Computed values

formula	symmetry	system	theory	remark	result	experiment
hexagonal Na3Cl2I	P-6m2, No. 187	-	WC	-	hole mass (harmonic mean over directions) 0.607 m_e	-
hexagonal SnZnSSe	P-6m2, No. 187	-	DFT (LDA)	-	hole mass (harmonic mean over directions) 1.133 m_e	-
orthorhombic TiHfO4	Cmmm, No. 65	+1.6% equibiaxial strain in (001), other strain components zero	DFT-HSE06	-	computed smallest direct gap 3.787 eV	-
rhombohedral Mg2SnGeO6	R3, No. 146	applied [1-100]–[0001] shear of +6.75%	PET-OMat-S (machine-learned potential)	-	energy relative to the unstrained cell 10.08 meV/atom; shear stress 4.268 GPa	-
tetragonal Ta3Nb4Ru7	P4mm, No. 99	+2.25% equibiaxial strain in (001), other strain components zero	DFT-PBE	doubtful	energy relative to the unstrained cell 22.96 meV/atom	-
tetragonal B12PbSi	P4/mmm, No. 123	-	DFT-HSE06	-	computed smallest direct gap 0.873 eV	-
tetragonal strontium dibromide (SrBr2)	P42/mnm, No. 136	constrained to the CaBr2 lattice	AM05	-	computed smallest direct gap 4.802 eV	-
tetragonal CdSn3O4	P4mm, No. 99	-	PBE+D3(BJ)	-	volume 17.6 Å³/atom	-
monoclinic CrMoO6	P21/m, No. 11	biaxially strained by -0.75% in the (001) plane	rev-vdW-DF2	-	volume 12.3 Å³/atom	-
orthorhombic Ta2WGe6	C222, No. 21	under uniaxial strain of -3% in the [100] direction	DFT-PBE	-	volume 15.8 Å³/atom	-
monoclinic lanthanum pyrosilicate (La2Si2O7)	P21/m, No. 11	-	DFT-r2SCAN	-	static permittivity 10.8	-
GdGa3O6	Cm	on the lattice of InGa3O6	DFT-PBEsol	-	mean electron mass 0.28 m_e	-
CdHgAsBr	R3m	-1.2% uniaxial strain along [0001]	DFT-r2SCAN	-	energy relative to the unstrained cell 0.656 meV/atom; uniaxial stress, positive in tension -0.549 GPa	-
B20 RuGe	-	-	DFT-PBEsol	doubtful: the gap is so narrow that the bands may be crossed or inverted	computed smallest direct gap 0.249 eV	band gap = 0.15 eV (B20 cubic, ceramic, electrical resistivity)
tetragonal Zr5CN4	I4/m, No. 87	-	MACE-MPA-0 (machine-learned potential)	-	elastic constant C44 131.4 GPa; Poisson's ratio (Hill average) 0.245; longitudinal speed of sound in a polycrystal 7.938 km/s; transverse speed of sound in a polycrystal 4.611 km/s; elastic Debye temperature 658.7 K	-
sinoite (disilicon dinitride oxide)	-	-	SCAN	-	computed smallest direct gap 5.541 eV	-
rhombohedral In3Ga2P4As	R3m, No. 160	-	LAK	doubtful: it includes the strain energy of another functional's geometry	energy of formation -0.47 eV/atom	-
rhombohedral TiNiSi4	R-3m, No. 166	under uniaxial strain of -1% in the [11-20] direction	DFT (LDA)	-	volume 14.1 Å³/atom	-
tetragonal Cd5SeTe4	I4/mmm, No. 139	P = 1 GPa	DFT-r2SCAN	-	lattice constant a 4.220 Å; lattice constant c 30.05 Å; density 7.146 g/cm³; mean distance to the nearest neighbour 2.917 Å; shortest distance from Se to its first shell of neighbours 2.808 Å; longest distance from Se to its first shell of neighbours 2.984 Å	-
MgZn5O6	P3m1	+2% biaxial strain in the (0001) plane, other dimensions held	DFT-PBEsol	doubtful: the differences between the cells may be largely numerical noise or rounding	hole mass (harmonic mean over directions) 0.545 m_e	-
rhombohedral lithium osmate (LiOsO3)	R-3c, No. 167	-	DFT-PBE	-	volume 10.1 Å³/atom	-
Bi2Sc2SeTe5	-	2D slab	DFT-PBEsol	doubtful	electron affinity 3.58 eV	-
tetragonal Ba2HfNbO6	P4/mmm, No. 123	applied [001]–[110] shear of +2.25%	DFT-PBEsol	-	density of states within about 0.2 eV of the Fermi level 0.217 states/eV per atom; energy relative to the unstrained cell 1.886 meV/atom; shear stress 1.926 GPa	-
YCrAsS	P4/nmm	-	HSE03	-	computed band gap 0.00 eV	-
tetragonal BaSrHfZrO6	P4/nmm, No. 129	-	PBE0@PBE	-	computed band gap 5.97 eV	-
NiClI	-	sheet, +1% biaxial strain in its plane	SevenNet-0 (machine-learned potential)	-	energy relative to the unstrained cell 1.459 meV/atom; mean in-plane stress, positive in tension 0.573 N/m	-
orthorhombic RuCS	Pmn21, No. 31	-	DFT-r2SCAN	-	density of states within about 0.2 eV of the Fermi level 0.201 states/eV per atom	-
hexagonal Hf4AlN3	P63/mmc, No. 194	constrained to the Ti4AlN3 lattice	DFT-PBE	-	mean distance to the nearest neighbour 2.206 Å; mean distance from the Hf site to its first shell of neighbours 2.143 Å	-
InGa3N4	Pm	-	HSE06@PBE	-	computed smallest direct gap 1.933 eV	In0.25Ga0.75N (alloy, wurtzite, P63mc): band gap = 2.71 eV (film, spectroscopic ellipsometry)
ScGaBi2O6	R3	-	SCAN	-	computed smallest direct gap 3.438 eV	-
tetragonal SiSn	I-4m2, No. 119	-	GFN1-xTB (tight binding)	-	volume 18.9 Å³/atom	-
Sr2TiSnO6	I4/m	+3% uniaxial strain along [001], other dimensions held	DFT-PBE	-	mean distance to the nearest neighbour 2.138 Å; shortest distance from Sr to its first shell of neighbours 2.663 Å; longest distance from Sr to its first shell of neighbours 3.145 Å	-